First-principles data

| Crystal | Space group | Method | Mean atomic volume [Å^3/atom] | observed |
|---|---|---|---|---|
| Lu3BiMo2O12 | P2 | r2SCAN+U | 12 | - |
| CdSi$_5$As$_2$ | P-4m2, tetragonal | r2SCAN+rVV10 | 22 | - |
| NiCo$_2$(AsO$_4$)$_2$ | Cmce, orthorhombic | r2SCAN+U | 11 | - |
| BiInSe2 | P63/mmc | r2SCAN+rVV10 | 28 | - |
| Zn$_3$In$_2$VO$_8$F | Cmc2$_1$, orthorhombic | HSE06 hybrid DFT | 12 | - |
| KBa$_3$Ce$_3$PaAs$_8$ | R-3m, rhombohedral | r2SCAN meta-GGA | 31 | - |
| Mg$_4$Al$_2$Te$_7$ | Cc, monoclinic | r2SCAN meta-GGA | 34 | - |
| α-V$_2$O$_5$ | - | r2SCAN+D4 | 12 | volume 12.65 Å³/atom (diffraction) |
| CuInHfSe$_3$ | Cmcm, orthorhombic | r2SCAN+rVV10 | 23 | - |
| beta-Zn$_3$(PO$_4$)$_2$ | - | r2SCANh | 11 | Zn3(PO4)2 (C2/c): volume 12.80 Å³/atom (diffraction) |
| BaSr3Al2Ir2SbAsO6 | P4mm | r2SCAN meta-GGA | 16 | - |
| Hg2TeF5 | Cm | DFT-LDA | 17 | - |
| Tm2RuIr3 | P63/mmc | r2SCAN meta-GGA | 17 | - |
| VReB$_2$ | Amm2, orthorhombic | r2SCAN meta-GGA | 9 | - |
| LiSi$_2$C$_2$ | R-3m, rhombohedral | r2SCAN meta-GGA | 10 | - |
| Li$_2$BeSiS$_4$ | P-42c, tetragonal | HSE06 hybrid DFT | 17 | - |
| LiMg6InO8 | Fm-3m | r2SCANh | 10 | - |
| PdCdAs | I4/mmm, tetragonal | r2SCAN meta-GGA | 19 | - |
| KScBr$_4$ | P2/c, monoclinic | HSE06 hybrid DFT | 36 | - |
| GeSiAsP | R3m, rhombohedral | r2SCAN+rVV10 | 22 | - |
| Be$_3$CoS$_4$ | I-42m, tetragonal | r2SCAN meta-GGA | 15 | - |
| Ta$_2$Fe$_4$GaAl | R-3m, rhombohedral | r2SCAN meta-GGA | 13 | - |
| TaOBr$_2$ | C2/m, monoclinic | vdW-DF-cx | 23 | - |
| BaSbO$_3$ | R-3, rhombohedral | r2SCAN+rVV10 | 15 | - |